Computed values

Crystal	Symmetry	System	Functional	Volume [Å³/atom]	experiment
CeLiGe	P63/mmc	-	DFT (PBEsol)	20	-
In2GaAlAs4	Cm	-	r2SCAN meta-GGA	26	-
intermetallic Ag5Pt	Pmmm, No. 47	-	DFT (PBEsol)	16	-
gallium aluminum nitride Ga2AlN3	I-4m2, No. 119	-1.6% uniaxial strain along [110]	DFT (PBEsol)	11	-
Al6P2AsSb3	P3m1	-	DFT (PBEsol)	25	-
wolframite-type InVO4	P2/c	-3% biaxial strain in the (001) plane	MACE-MPA-0 (machine-learned potential)	11	unstrained InVO4 (Cmcm): volume = 13.53 Å³/atom (diffraction)
Ti3Cu2	I4/mmm	-	DFT-LDA	14	-
scandium aluminum nitride ScAl3N4	Amm2, No. 38	at 10 GPa	r2SCAN meta-GGA	11	-